## lithium chromium titanate (LiCrTiO4) (space group Imma)
r2SCAN+U results
formation energy: -2.80 eV per atom

## SnMgBi2O6 (space group R3)
r2SCAN+rVV10 results
shear modulus: 48 GPa
Young's modulus: 124 GPa

## AlIn3O6 (space group R3), carriers: holes
a thermal average over PBEsol's bands (fitted to HSE06's, with spin-orbit coupling) results
holes' conductivity mass on HSE06's bands: 2.623 mₑ

## BeCdS2 (space group Pna21)
HSE06 results
theoretical least direct gap: 3.60 eV

## Sc8As4Se3 (space group C2/m)
r2SCAN results
shear modulus: 54 GPa
Young's modulus: 132 GPa

## MAX-phase GaV2C
r2SCAN results
resistivity at 300 K of a square wire 8 nm wide in r2SCAN, with any correction for spin-orbit coupling: 26.8 μΩ cm
Drude lifetime of the electrons at 300 K in r2SCAN, with any correction for spin-orbit coupling: 14.0 fs
phonon-limited resistivity at 77 K by Ziman's formula in r2SCAN, with any correction for spin-orbit coupling: 1.72 μΩ cm
plasma energy in r2SCAN: 4.00 eV
rise of the phonon-limited resistivity with temperature at 300 K in r2SCAN, with any correction for spin-orbit coupling: 0.437 % per K
ratio of the highest to the lowest resistivity by direction in r2SCAN, with any correction for spin-orbit coupling: 2.46

## FeAsSe (space group P21/c)
r2SCAN+rVV10 results
lattice thermal conductivity in its best direction at 300 K by the Boltzmann equation in r2SCAN: 28.47 W/(m K)
rise in the lattice thermal conductivity in r2SCAN with dispersion forces at 300 K with one isotope of each element: 6.9 %

## Hf2Zn (space group I4/mmm), (116) surface
r2SCAN+rVV10 results
surface energy: 2.32 J/m²

## GaCa3As3 (space group Pnma)
an optimally tuned hybrid with spin-orbit coupling results
theoretical band gap: 1.15 eV

## tetragonal strontium stannate
HSE06 results
volume: 13.2 Å³ per atom
experiment: SrSnO3 (Pnma): volume 13.07 Å³/atom (diffraction)

## CaRhGe (space group P4/nmm)
r2SCAN results
bulk modulus: 75 GPa

## TiNa3F6 (space group P21/c)
r2SCAN+U results
density: 3.04 g/cm³
energy above competing phases: -18 meV/atom

## Ga2Pb2Ca3SiO12 (space group I41/acd)
Boltzmann equation in r2SCAN results
share of the lattice thermal conductivity that is tunnelling between modes at 300 K by the Boltzmann equation in r2SCAN: 18.04 %
ratio of the best direction's lattice thermal conductivity to the worst's at 300 K by the Boltzmann equation in r2SCAN: 1.20
lattice thermal conductivity in its worst direction at 300 K by the Boltzmann equation in r2SCAN: 3.51 W/(m K)
mean width of the phonons, as a share of their frequency, at 300 K by the Boltzmann equation in r2SCAN: 1.64 %
mean lattice thermal conductivity in r2SCAN at 300 K: 3.74 W/(m K)

## Sc6O5(131) surface (space group C2/m)
r2SCAN results
surface energy: 1.07 J/m²

## CdBaO2 (space group Pnma)
r2SCAN results
volume: 16.9 Å³ per atom
experiment: volume 16.86 Å³/atom (diffraction)

## Zn2Rb2O3 (space group C2/m)
the Bethe-Salpeter equation for an X-ray absorption spectrum (on r2SCAN's bands) results
remark: at one of O's 2 sites
cross-section at the first peak of the O K edge by the Bethe-Salpeter equation: 1.64 Mb